Q: What does harmonic phonons (r²SCAN, with PBEsol+U's Born charges) give for rhombohedral CuO6Sc3 (space group #146)?
A: The min. optical phonon freq. at Γ (DFT-r2SCAN, neg. if imag.) is 205 cm^-1, the frequency of the top phonon branch at Γ at the r2SCAN level, ignoring LO-TO splitting is 636 cm^-1, the ω_min at cell-doubling q-points (r2SCAN, negative if imaginary) is 126 cm^-1, the frequency of the leading phonon instability in r²SCAN (negative, 0 if no mode is unstable) is 0 cm^-1, the max. phonon freq. (r2SCAN) is 664 cm^-1 and the r²SCAN mean phonon frequency is 360 cm^-1.

Task: estimate the r²SCAN result for the (110) cubic RhRuY2 surface (space group #225).
Answer: surface formation energy 1.6 J/m^2

Task: estimate the r²SCAN result for cubic Pd3Sb (space group #221).
Answer: calculated bandgap 0.0 eV

Task: estimate the HSE06 with spin-orbit coupling result for tetragonal copper(I) sulfide.
Answer: offset of the lowest direct bandgap above the fundamental bandgap (HSE06 hybrid functional with spin–orbit interaction) 0.15 eV and SOC-induced band gap narrowing (HSE06) 0.01 eV

Task: estimate the r²SCAN+rVV10 result for the (10-14) rhombohedral KTe2Y surface (space group #166).
Answer: E_vac − E_VBM 4.8 eV

Q: What does rev-vdW-DF2 give for tetragonal AlGa3O16Sm4Sr4 (space group #99)?
A: The V/N is 13 Å3/atom.

Q: What does r²SCAN give for tetragonal AlBaFO4Sr2 (space group #140)?
A: The volumetric mass density is 5.26 g/cc, the energy relative to the most stable decomposition products is -11 meV per atom and the cohesive energy per atom is 5.75 eV atom⁻¹.

Task: estimate the r²SCAN+U result for tetragonal MoO4Pt (space group #85).
Answer: calculated minimum vertical gap between the valence and conduction bands 1.86 eV

Task: estimate the PBE0 result for YOF (space group Pnma).
Answer: calculated minimum vertical gap between the valence and conduction bands 7.89 eV, calculated energy gap including spin-orbit interaction 7.85 eV, volumetric mass density 5.56 g/cc and energy relative to the most stable decomposition products 68 meV per atom
Experiment gives YOF (R-3m) a band gap of 7.2 eV (powder). Experiment gives YOF (rhombohedral, R-3m) a density of 5.23 g/cm³ (powder, X-ray density, X-ray diffraction).

Task: estimate the r²SCAN result for Sc2O2Se (space group P-3m1).
Answer: ΔEf -3.2 eV atom⁻¹

Q: What does r²SCAN+rVV10 give for cubic Ce4Si3 (space group #220) (remark: the magnetic order is undecided)?
A: The maximum magnetic moment on an individual atom is 0.92 Bohr magnetons, the saturation magnetic polarisation Js is 0.25 T, the modulus of the electron spin polarization P(EF) is 98 % and the energy advantage of parallel spin alignment over the best alternative arrangement is 4 meV per magnetic atom.

Q: What does HSE give for tetragonal BeCuLiS4Sn (space group #82)?
A: The net spin moment is 0.0 Bohr magnetons per atom.

Q: What does r²SCAN give for the (100) cubic AsFeTa surface (space group #216) (spin-restricted)?
A: The surface formation energy is 2.8 J/m^2.

Task: estimate the r²SCAN+rVV10 result for MgSc2HfTe6 (space group Fdd2).
Answer: volumetric mass density 5.90 g/cc and cohesive energy per atom 4.38 eV atom⁻¹

Q: What does HSE06+D3 give for trigonal Al3Bi3Se13W2 (space group #149) (spin-restricted)?
A: The calculated bandgap is 1.1 eV.

Task: estimate the r²SCAN result for orthorhombic LiNNi (space group #26).
Answer: V/N 13 Å3/atom

Task: estimate the r²SCAN+rVV10 result for a neutral Se vacancy (V_{Se}) in tetragonal CdMgSe4Zn2 (space group #121).
Answer: total magnetic moment difference (cell with one vacancy minus perfect cell) 0.00 Bohr magnetons

Task: estimate the HSE result for orthorhombic AgInS2 (silver indium sulfide) (space group #33).
Answer: V/N 25 Å3/atom
When it is measured, the volume is 24.22 Å³/atom (diffraction).

Task: estimate the r²SCAN+rVV10 result for Rb3Al11O18 (space group Cm).
Answer: volumetric mass density 3.70 g/cc, energy relative to the most stable decomposition products 54 meV per atom and cohesive energy per atom 6.08 eV atom⁻¹

Q: What does r²SCAN give for monoclinic CaGa2S4Sc4Si2SrY2 (space group #11)?
A: The ΔEf is -1.6 eV atom⁻¹.

Task: estimate the r²SCAN result for monoclinic B5C6N5 (space group #9).
Answer: volumetric mass density 2.18 g/cc, energy relative to the most stable decomposition products 36 meV per atom and cohesive energy per atom 7.10 eV atom⁻¹

Task: estimate the r²SCAN+rVV10 result for the (010) orthorhombic Ba2H4Pd surface (space group #62).
Answer: E_vac − E_VBM 3.3 eV

Task: estimate the r²SCAN result for orthorhombic In2Ni2O7 (space group #74).
Answer: bulk modulus B 221 GPa

Task: estimate the r²SCAN result for an interstitial H atom (H_{i}) in cubic Mg2Y (space group #227) (remark: in a cell of 12 atoms).
Answer: binding energy Eb of one inserted H atom 0.56 eV and relaxation volume of one H interstitial 1.5 Å3

Task: estimate the r²SCANh result for tetragonal AsNThZn (space group #129).
Answer: net spin moment 0.0 Bohr magnetons per atom

Task: estimate the HSE result for orthorhombic Al2SeTe2 (space group #36).
Answer: calculated bandgap 2.4 eV

Task: estimate the r²SCAN result for triclinic La2TeO6 (lanthanum orthotellurate) (space group #1).
Answer: electron polaron level below the CBM 2.77 eV, self-trapping energy EST for electrons 1.35 eV and energy gain from electron self-localization on a metal or metalloid atom 1.35 eV

Q: What does r²SCAN+rVV10 give for cubic AsTl (space group #216)?
A: The shear modulus μ is 22 GPa and the modulus of elasticity is 56 GPa.

Task: estimate the r²SCAN result for the (100) orthorhombic AlMnTa surface (space group #63).
Answer: surface formation energy 2.3 J/m^2

Q: What does r²SCAN give for the (101) orthorhombic CoFeP surface (space group #62)?
A: The surface formation energy is 1.9 J/m^2.

Q: What does HSE give for trigonal Ga3O14Sn2Sr3Ta (space group #150)?
A: The calculated bandgap is 4.5 eV.

Q: What does r²SCAN+rVV10 give for the (01-12) trigonal SSr3Te2 surface (space group #164)?
A: The surface formation energy is 0.4 J/m^2.